DFT results

We ran PET-OMAD-S (machine-learned potential) on CuAsO2 (Immm, No. 71) (at p = 4 GPa) and found that its V/N is 14 Å^3/atom.
We ran PET-OMat-S (machine-learned potential) on ScInAlN3 (I4mm) (+1% biaxial strain in the (001) plane) and found that its V/N is 11 Å^3/atom.
We ran PBE+D3(BJ) on SnSSe (P-3m1, No. 164) and found that its V/N is 23 Å^3/atom.
We ran r²SCAN on Ag2Se (P212121) and found that its V/N is 20 Å^3/atom. As measured, Ag2Se (P212121) has a volume of 19.80 Å³/atom (diffraction).
When GaIn2Sb3 (I-4m2, No. 119) is calculated with GGA-PBE, the V/N is 35 Å^3/atom.
We ran r²SCAN on Ta4NbN5 (P-6m2) and found that its V/N is 11 Å^3/atom.
When NaCl-type CaSe (uniaxial [111] strain of +2.4%) is calculated with GGA-PBEsol, the V/N is 26 Å^3/atom.
When AlGa2As3 (Cm, No. 8) is calculated with GFN1-xTB (tight binding), the V/N is 23 Å^3/atom.